HSE06 run on C2 O1 Ti6 (space group P4_2/mnm, #136) finished: electronic DOS in a window of about ±0.4 eV centered on the Fermi energy = 0.380 states/eV per atom
PBEsol run on Ag1 Pd3 Sc2 (space group P4mm, #99), ε_biax = -1% in the (001) plane finished: electronic DOS in a window of about ±0.2 eV centered on the Fermi energy = 0.609 states/eV per atom, strain energy per atom = 1.676 meV/atom, mean biaxial stress (tension positive) = -1.542 GPa
PBEsol run on UAsS (space group I4/mmm) finished: lowest q = 0 optical phonon frequency ν_opt (minus sign if imaginary) = 71.86 cm^-1
PBEsol run on Cu2NiMoO6 (space group R3), on the lattice of Mn2NiMoO6 (remark: doubtful) finished: largest atomic spin magnetic moment = 1.470 μB
vdW-DF-C09 run on CaPtGa6 (space group P4/mmm), +1% biaxial strain in the (001) plane, other dimensions held finished: theoretical electronic band gap = 0.00 eV
PET-OMAD-S (machine-learned potential) run on alpha-Y2Si2O7 (space group P-1, #2) finished: volume = 11.8 Å³/atom; vs lab value: volume = 11.89 Å³/atom (diffraction)
PBEsol run on Al2 C3 Cr5 (space group R-3m, #166) finished: magnetic moment per atom = 0.17 μ_B/atom
optB86b-vdW run on Ni7 Zn3 (space group C2/m, #12), NM calculation (remark: doubtful: it includes the strain energy of another functional's geometry) finished: total energy relative to the FM-initialised calculation = 4.75 meV per Ni atom